Calculated properties

monoclinic Ag2Ca3AsP3 (Cm, no. 8) | PET-OMAD-S (machine-learned potential) | bulk modulus 59 GPa
tetragonal WZr4C4 (I4/m, no. 87) | HSE12s | bulk modulus 223 GPa
orthorhombic Zn3MgBa4Ge4 (Imm2, no. 44) | GGA-PBEsol | bulk modulus 42 GPa
cubic MnCsO2 (Fd-3m, no. 227) | MACE-MPA-0 (machine-learned potential) | bulk modulus 62 GPa
hexagonal tungsten mononitride (WN) (P6_3mc, no. 186) | r²SCAN | bulk modulus 321 GPa; vs measured: WN (P-6m2): bulk modulus = 383 GPa
tetragonal HgAt2 (I-42d, no. 122) | r²SCAN | bulk modulus 9 GPa
monoclinic Hg3AsI3 (Pm, no. 6) | GGA-PBEsol | bulk modulus 13 GPa
trigonal Ga4B2As5Sb (P3m1, no. 156) | BEEF-vdW | bulk modulus 65 GPa
WMoPt2 (P4/mmm) | r²SCAN | bulk modulus 306 GPa
rhombohedral AlFe3Mn2S8 (R-3m, no. 166) | PET-OMat-S (machine-learned potential) | bulk modulus 78 GPa
tetragonal AlCuMg2Te4 (I-42m, no. 121) | MACE-MPA-0 (machine-learned potential) | bulk modulus 43 GPa
orthorhombic ZnMnF4 (Pnc2, no. 30) | PET-OMat-S (machine-learned potential) (remark: not the ground state) | bulk modulus 82 GPa
monoclinic Pd3IrGe4 (Pm, no. 6) | SevenNet-l3i5 (machine-learned potential) | bulk modulus 120 GPa
monoclinic BiCdI (P2_1/m, no. 11) | LDA | bulk modulus 21 GPa
Nb4CrOsB4 (P4/m) | HSE | bulk modulus 300 GPa
HfRhPb (Pnma) | GGA-PBEsol | bulk modulus 114 GPa
tetragonal ZnNi6Mn (P4/mmm, no. 123) | SevenNet-l3i5 (machine-learned potential) | bulk modulus 167 GPa
rhombohedral InAgPd2Sc4 (R-3m, no. 166) | PET-OMat-S (machine-learned potential) | bulk modulus 88 GPa
rhombohedral Y5N (R-3m, no. 166) | SevenNet-l3i5 (machine-learned potential) | bulk modulus 53 GPa
hexagonal MgSrGe4 (P6/mmm, no. 191) | PET-OMat-S (machine-learned potential) | bulk modulus 44 GPa
tetragonal Nb4C5 (I4/m, no. 87) | MACE-MPA-0 (machine-learned potential) | bulk modulus 203 GPa
YIrAl6 (P4/mmm) | SevenNet-0 (machine-learned potential) | bulk modulus 94 GPa
Hf2C (P-3m1), on the lattice of Ta2C | PET-MAD-S 1.6 (machine-learned potential) | bulk modulus 219 GPa
rhombohedral Lu2GeSe (R-3m, no. 166) | PET-OMat-S (machine-learned potential) | bulk modulus 67 GPa
La4NbSe2S (Fmmm) | SevenNet-l3i5 (machine-learned potential) | bulk modulus 49 GPa
BeSe2 (Pnnm) | GGA-PBEsol | bulk modulus 77 GPa
triclinic CoCuBr2I2 (P1, no. 1) | MACE-MPA-0 (machine-learned potential) | bulk modulus 6 GPa
Tl2AgSb (Amm2) | PET-MAD-S 1.6 (machine-learned potential) | bulk modulus 26 GPa
NiRhPdGa (F-43m) | r²SCAN | bulk modulus 201 GPa
tetragonal Mo7Ni (P4/mmm, no. 123) | MACE-MPA-0 (machine-learned potential) | bulk modulus 264 GPa
monoclinic Pb2ZnS2Se (C2, no. 5), on the lattice of ZnHg2S2Se | PET-OMAD-S (machine-learned potential) | bulk modulus 59 GPa
Li2SnI4 (P-1), P-1 order | PET-OMAD-S+D3(BJ) (machine-learned potential) | bulk modulus 22 GPa